Simulation summary

Within SevenNet-l3i5 (machine-learned potential), Mn4GaPb3 in No. 146 is found to have a formation energy from the elements of 0.33 eV per atom. Within BLYP, IrNi5 in No. 65 is found to have a near-Fermi-level density of states (DOS, window half-width ≈ 0.2 eV) of 1.637 states/eV per atom, a spin polarization near EF of -37.30 % and a largest local spin magnetic moment μ_spin of 0.599 μ_B. Within optPBE-vdW, Hf2CoNiSi2Ge2 in P1 (P1 order with 50% unlike pairs) is found to have a calculated bandgap of 0.00 eV. Sr9Te2SeC9 in No. 189 was studied in SevenNet-l3i5 (machine-learned potential), where its mean atomic volume equals 24.1 Å³/atom. NbPt3 in No. 139 was studied in r²SCAN, where its a-axis lattice constant equals 3.941 Å, its c equals 8.066 Å, its density ρ equals 17.98 g/cm^3, its mean nearest-neighbour (NN) spacing equals 2.787 Å, its shortest center-to-vertex distance in the Pt coordination polyhedron equals 2.787 Å and its maximum distance from Pt to its first-shell neighbors equals 2.819 Å. In2Ga5P3As4 in No. 160 (at 3 gigapascals) was studied in GGA-PBEsol, where its mean atomic volume equals 22.2 Å³/atom. alpha-tungsten monocarbide (+0.75% (11-20) biaxial strain) was studied in HSE, where its mean atomic volume equals 10.4 Å³/atom. Experimentally, unstrained WC (P-6m2) has a volume of 10.38 Å³/atom (diffraction). Within GGA-PBEsol, MgIn2SiO6 in No. 148 is found to have a bulk modulus K of 153 GPa. Within GGA-PBEsol, Ca2MgNi4Al3 in P-4m2 (+1.6% uniaxial strain along [001]) is found to have a mean atomic volume of 17.0 Å³/atom. Mn3SnGe2 in P6/mmm was studied in GGA-PBEsol, where its wavenumber of the lowest-lying optical phonon at the Brillouin zone centre (negative if imaginary) equals 96.46 cm-1. Within GGA-PBEsol, InBr2I in No. 194 (remark: doubtful: two programs disagree under PBEsol) is found to have a calculated smallest direct gap of 0.998 eV. Within rVV10, C8H6O4 in P-1 (at 1 GPa) (remark: without LO-TO splitting) is found to have a highest-frequency Γ mode without LO–TO splitting of 3175 cm-1. Within GFN1-xTB (tight binding), Al4BAs5 in No. 119 is found to have a GH of 23.15 GPa, a Young's modulus E in the Hill approximation of 63.26 GPa, an elastic constant C11 of 132.0 GPa, an elastic constant C12 of 38.31 GPa, an elastic constant C13 of 61.35 GPa and an elastic constant C33 of 123.7 GPa. Within r²SCAN, orthorhombic barium silicide (-0.75% (010) biaxial strain) is found to have a calculated bandgap of 1.01 eV. Measurements on unstrained BaSi2 (Pnma) find a band gap of 1.3 eV. In5SbAs4 in No. 139 was studied in AM05 (remark: doubtful: it includes the strain energy of another functional's geometry), where its formation energy from the elements equals -0.02 eV per atom. Within MS0, Ti2W7 in No. 164 (+2.4% strain applied along the [1-100] axis) is found to have a near-Fermi-level density of states (DOS, window half-width ≈ 0.2 eV) of 0.673 states/eV per atom. Within GGA-PBEsol, Pb6SiGeO2 in No. 123 is found to have a wavenumber of the lowest-lying optical phonon at the Brillouin zone centre (negative if imaginary) of -62.18 cm-1. C22H19NOSe in P1 (at 3 GPa) was studied in r²SCAN+D3(BJ), where its maximum distance from O to its first-shell neighbors equals 1.224 Å and its volumetric strain equals -13.93 %. InBi (indium monobismuthide) in No. 129 (-3.6% (100) biaxial strain) was studied in sX-LDA, where its near-Fermi-level density of states (DOS, window half-width ≈ 0.2 eV) equals 0.205 states/eV per atom. Within GGA-PBEsol, TiZrCN in No. 160 (-1.6% strain applied along the [1-100] axis) is found to have a mean atomic volume of 10.9 Å³/atom. Hg3Zn2S5 in No. 160 was studied in HSE, where its mean atomic volume equals 23.5 Å³/atom. Within LDA, C8H26Al2N4 in P-1 is found to have a calculated smallest direct gap of 3.544 eV. Ru2Pt in P-3m1 (at 20 GPa) was studied in GGA-PBEsol, where its a-axis lattice constant equals 4.255 Å, its c equals 5.189 Å, its density ρ equals 16.21 g/cm^3, its mean nearest-neighbour (NN) spacing equals 2.559 Å and its average distance from the Ru site to its first coordination shell equals 2.698 Å. Within LDA, C4H6N2S2Sn in No. 59 (at 1 gigapascals) is found to have a calculated bandgap of 3.61 eV.